According to MACE-MPA-0+D3(BJ) (machine-learned potential), BeHg$_{2}$TeSe$_{2}$ (No. 36) has a volume of 26.2 Å³/atom.

According to PET-OMat-S (machine-learned potential), LiAgPb$_{2}$I$_{6}$ (No. 146) (at 2 GPa) has a volume of 35.6 Å³/atom.

According to PET-OMAD-S (machine-learned potential), TiMo3 (Fm-3m) has a volume of 15.2 Å³/atom.

According to vdW-DF3-opt2, CsCl-type strontium monotelluride has a volume of 33.0 Å³/atom.

At the WC level, Ti$_{2}$WIn (No. 123) shows a volume of 17.0 Å³/atom.

According to LAK, MgO (magnesia) (No. 225) (-2% uniaxial strain along [001]) has a volume of 9.2 Å³/atom. Measurements on unstrained MgO (Fm-3m) find a volume of 9.35 Å³/atom (300 K, diffraction).

At the GFN1-xTB (tight binding) level, Pd$_{7}$In (No. 139) (+2% uniaxial strain along [100]) shows a volume of 15.9 Å³/atom.

At the HSE06 hybrid DFT level, Y$_{3}$RuZn$_{2}$ (No. 123) shows a volume of 21.9 Å³/atom.

At the vdW-DF3-opt1 level, ScNb$_{2}$Mo (No. 71) shows a volume of 17.9 Å³/atom.

According to vdW-DF3-opt2, VCr3 (Fm-3m) has a volume of 11.7 Å³/atom.

According to r2SCAN meta-GGA, NbPdGeSi (No. 31) has a volume of 16.5 Å³/atom.

At the vdW-DF3-opt1 level, Cd$_{5}$MgS$_{4}$Te$_{2}$ (No. 156) shows a volume of 27.4 Å³/atom.

At the DFT-LDA level, YFI$_{2}$ (No. 194) shows a volume of 26.1 Å³/atom.

According to DFT (PBEsol), CrRh (No. 51) (at 4 GPa) has a volume of 12.2 Å³/atom.

At the DFT-LDA level, Li$_{2}$Te (dilithium telluride) (No. 194) shows a volume of 21.6 Å³/atom. Experiment gives Li2Te (Fm-3m) a volume of 22.93 Å³/atom (diffraction).

According to HSE06 hybrid DFT, Ni$_{2}$VPO$_{7}$ (No. 8) has a volume of 11.1 Å³/atom.

At the r2SCAN meta-GGA level, FeCuC$_{5}$N$_{6}$O (No. 107) (+1.2% biaxial strain in the (001) plane) shows a volume of 20.0 Å³/atom.

According to DFT (PBEsol), Ti$_{2}$NbN$_{3}$ (No. 71) has a volume of 9.7 Å³/atom.

According to r²SCAN+SOC, Ti3N4 (R-3m) has a volume of 9.9 Å³/atom.

According to r2SCAN meta-GGA, KNaMg$_{2}$Sn$_{4}$O$_{10}$F$_{2}$ (No. 12) has a volume of 15.7 Å³/atom.

At the PET-OMat-S (machine-learned potential) level, NiWP$_{2}$ (No. 194) shows a volume of 13.7 Å³/atom.

At the r²SCAN+rVV10 level, V$_{4}$Ni (No. 12) (-1.5% biaxial strain in the (001) plane) shows a volume of 12.3 Å³/atom.

At the r²SCAN+rVV10 level, CdSnO3 (R3c) shows a volume of 12.3 Å³/atom.

At the r2SCAN meta-GGA level, SrGe$_{2}$ (strontium digermanide) (No. 141) shows a volume of 25.5 Å³/atom. When SrGe2 (P-3m1) is measured, the volume is 25.11 Å³/atom (diffraction).